First-principles data

| Compound | Symmetry | Case | Method | Remark | Calculated band gap Eg [eV] | measured |
|---|---|---|---|---|---|---|
| hexagonal Cu3Ga | P63/mmc, No. 194 | - | revPBE+D3(BJ) | - | 0.00 | - |
| (11-20) hexagonal AgIn surface | P-6m2, No. 187 | 6.3 Å slab | vdW-DF-cx | - | 0.00 | - |
| (110) zincblende CdTe surface | F-43m, No. 216 | 9.1 Å slab | LDA | - | 1.36 | bulk CdTe (zinc blende, F-43m): band gap 1.5 eV |
| orthorhombic CsAuO | Cmcm, No. 63 | - | HSE06@PBE | - | 2.49 | - |
| wakefieldite (YVO4) | - | (110) slab, 10.1 Å slab | PBEsol | - | 2.73 | bulk YVO4 (I41/amd): band gap 3.5 eV |
| monoclinic TiSnS4 | P2/m, No. 10 | 2D sheet, 1-layer slab | vdW-DF | doubtful: the gap is so narrow that the bands may be crossed or inverted | 0.05 | - |
| (010) orthorhombic Lu2YN3 surface | Immm, No. 71 | 7.2 Å slab | HSE06 | - | 1.24 | - |
| (11-20) trigonal Al3P2As surface | P3m1, No. 156 | 5.9 Å slab | HSE06 | - | 1.03 | - |
| D019 Mg3Sn | - | - | revPBE+D3(BJ) | - | 0.00 | - |
| hexagonal BN | P-6m2, No. 187 | 2D sheet, 1-layer slab | r2SCAN+rVV10 | - | 5.18 | BN (P-6m2): optical gap 6.15 eV (nanostructure, 1 layer, 4 K, deep-UV reflectance contrast) |
| (110) cubic AlSb surface | F-43m, No. 216 | 10.9 Å slab | PBE | - | 0.50 | bulk AlSb (zincblende, F-43m): band gap 1.62 eV |
| cubic In3SbS4 | I-43m, No. 217 | - | HSE06@PBE | - | 1.31 | - |
| CoAl | R-3m | (11-20) surface, 4.1 Å film | PBE | - | 0.00 | bulk CoAl (Pm-3m): band gap 0 eV (metallic, no gap) |
| (110) R-Nb2O5 surface | - | 7.3 Å slab | HSE06@PBE | - | 4.59 | Nb2O5 (phase not stated): band gap 3.4 eV (n-type) |
| R8 Si | R-3 | - | HSE06 | - | 0.27 | Si (diamond cubic, Fd-3m): band gap 1.12 eV (300 K, absorptance spectroscopy with Tauc analysis) |
| monoclinic ordered W0.5Mo0.5Te2 | Cm, No. 8 | 2D sheet, 2 ML | HSE06 | - | 1.42 | - |
| CsCl-type TiZn | - | - | HSE06 | - | 0.00 | - |
| (11-20) trigonal CdHg2Te3 surface | P3m1, No. 156 | 6.9 Å slab | LDA | - | 1.15 | - |
| (11-20) trigonal Ta2W2CN3 surface | P3m1, No. 156 | 7.3 Å slab | PBE | - | 0.00 | - |
| (10-11) trigonal TiO2 surface | P3121, No. 152 | 3.9 Å slab | HSE06 | - | 4.11 | bulk TiO2 (phase not stated): band gap 3.2 eV (bulk) |
| (100) marcasite-type OsSb2 surface | - | 8.9 Å slab | HSE06 | - | 0.00 | bulk OsSb2 (Pnnm): band gap 0.2 eV |
| orthorhombic ordered Si0.5Ge0.5 | Imm2, No. 44 | - | GLLB-SC | - | 0.91 | Si0.5Ge0.5 (alloy, amorphous): optical gap 1.45 eV (film, hydrogenated a-Si,Ge:H, about 50 at.% Ge, glow discharge, Tauc plot) |
| HfTiO4 | I41/a | - | HSE06 | - | 4.87 | HfTiO4 (orthorhombic, Pbcn): optical gap 3.42 eV (film, annealed, indirect allowed transition, XPS Hf:Ti 0.38:0.62, optical absorption) |
| (11-20) hexagonal Al2CO surface | P-6m2, No. 187 | 8.6 Å slab | HSE06@PBE | - | 3.35 | - |